## cubic LaB₆ (Pm3̄m), in the unit cell of SrB₆
GGA-PBEsol results
softest optical mode frequency at q = 0 (negative if unstable): 172.3 cm-1

## rhombohedral Al₂Se₃ (R3)
r2SCAN meta-GGA results
CBM effective mass: 0.21 m0

## W4Mo3 (Fmm2), -0.5% biaxial strain in the (001) plane
EAM (force field) results
volume: 16 A^3/atom

## HgZnSe2 (P63mc)
r2SCAN meta-GGA results
remark: doubtful: the gap is so narrow that the bands may be inverted
direction-averaged hole mass mh (harmonic mean): 0.085 m0

## cubic W₆NiZn (Pm3̄)
PET-OMat-S (machine-learned potential) results
bulk modulus: 252 GPa

## SnGeHf2O6, sheet, +1% biaxial strain in its plane
SevenNet-0 (machine-learned potential) results
strain energy Es: 1.753 meV atom⁻¹
avg. in-plane σ2D (tension > 0): 1.115 N/m

## orthorhombic PbPdO₂ (Imma), ε = +1.5% along [001], all other strain components zero
GGA-PBEsol results
remark: doubtful
density of states N(E) averaged over approximately EF ± 0.2 eV: 0.074 states/eV per atom

## tetragonal GaBBi₂ (P4̄m2), pressurized to 4 GPa
GGA-PBE results
density of states N(E) averaged over approximately EF ± 0.2 eV: 0.116 states/eV per atom

## cubic LiPdGa₂ (Fm3̄m), ε_biax = +1.6% in the (001) plane
r2SCAN meta-GGA results
softest optical mode frequency at q = 0 (negative if unstable): 138.9 cm-1

## trigonal MgAu₂C₂ (P3̄m1)
r2SCAN meta-GGA results
remark: doubtful: it includes the strain energy of another functional's geometry
ΔEf: 1.2 eV per atom

## trigonal HfZr₂N₃ (P3̄m1)
r2SCAN meta-GGA results
remark: doubtful: it includes the strain energy of another functional's geometry
ΔEf: -2.0 eV per atom

## trigonal AlSc₂N₃ (P3̄m1)
MACE-MPA-0 (machine-learned potential) results
volume: 11 A^3/atom

## Re2SSe3 (P3m1), on the lattice of W2SSe3
DFT-LDA results
density of states N(E) averaged over approximately EF ± 0.2 eV: 0.836 states/eV per atom

## monoclinic Zn₂SnGeN₄ (Pc), -0.75% [001] uniaxial strain
GGA-PBE results
cell parameter a: 5.406 Å
cell parameter along the b axis: 6.689 Å
lattice parameter c: 5.656 Å
density ρ: 6.141 g/cm³
mean NN distance: 1.967 Å
shortest bond length from N to its first coordination sphere: 1.880 Å

## rhombohedral ordered Mg₀.₂Zn₀.₈O (R3m), ε_biax = -0.5% in the (0001) plane
r2SCAN meta-GGA results
CBM effective mass: 0.23 m0

## trigonal Bi₂SbTe₃ (P3̄m1), ε_biax = -2.4% in the (0001) plane
GGA-PBEsol results
strain energy Es: 5.192 meV atom⁻¹
direction-averaged in-plane stress σip (positive for tension): -0.486 GPa

## rhombohedral CrCl3 (R-3), -2.25% uniaxial strain along [11-20], other dimensions held
rVV10 results
largest local magnetic moment (spin contribution): 2.623 μB
strain energy Es: 2.605 meV atom⁻¹
stress along the uniaxial loading direction (positive for tension): -1.701 GPa
measured: CrCl3 (R-3): ordered moment = 2.86 μB (for Cr, at 5.5 K, by neutron diffraction, on a single crystal)

## rhombohedral Ba₂OS (R3̄m)
HSE06@PBE results
calculated Eg: 3.0 eV

## tetragonal TlAsSi₂N₄ (I4̄), pressurized to 4 GPa
GGA-PBEsol results
volume: 12 A^3/atom

## Sc2Ge2Se5, sheet, +2% biaxial strain in its plane
DFT-LDA results
CBM depth below vacuum: 5.3 eV

## RuRhCo2 (R-3m)
GGA-PBEsol results
ΔEf: 0.1 eV per atom

## SrGa4 (I4/mmm)
GGA-PBE results
density of states N(E) averaged over approximately EF ± 0.2 eV: 0.212 states/eV per atom

## rhombohedral Cd₂GeSiO₆ (R3)
GGA-PBE results
ΔEf: -1.7 eV per atom

## tetragonal Sn₂PbSi (P4̄m2)
GGA-PBE results
remark: doubtful
density of states N(E) averaged over approximately EF ± 0.2 eV: 0.115 states/eV per atom

## orthorhombic Al₄SnSiO₁₀ (Amm2)
DFT-LDA results
volume: 10 A^3/atom

## monoclinic AgIn (C2/m)
SCAN results
density of states N(E) averaged over approximately EF ± 0.2 eV: 0.302 states/eV per atom
mean Fermi speed: 12.58 10⁵ m/s

## cubic CaF₂ (Fm3̄m), ε_biax = +1% in the (111) plane
GGA-PBE results
direction-averaged hole mass mh (harmonic mean): 1.869 m0
strain energy Es: 1.022 meV atom⁻¹
direction-averaged in-plane stress σip (positive for tension): 1.151 GPa

## monoclinic NbSnSe₂Te₂ (P2/m)
DFT-LDA results
volume: 26 A^3/atom

## rhombohedral Mg₂TiGeO₆ (R3), +0.5% [0001] uniaxial strain
MACE-MPA-0+D3(BJ) (machine-learned potential) results
volume: 10 A^3/atom

## tetragonal Ga₂NSb (P4̄m2)
PET-OMAD-S (machine-learned potential) results
remark: doubtful: the cell is unstable against strain in DFT
elastic stiffness constant C11: 74.08 GPa
elastic stiffness constant C12: 111.5 GPa
elastic stiffness constant C13: 72.37 GPa
elastic stiffness constant C33: 113.0 GPa
elastic stiffness constant C44: 37.07 GPa

## trigonal In₂AlSbAs₂ (P3m1)
MACE-MPA-0 (machine-learned potential) results
remark: without LO-TO splitting
highest Γ-point phonon frequency: 317 cm-1

## hexagonal Lu₂ScAlO₆ (P6̄m2)
GGA-PBE results
CBM effective mass: 0.87 m0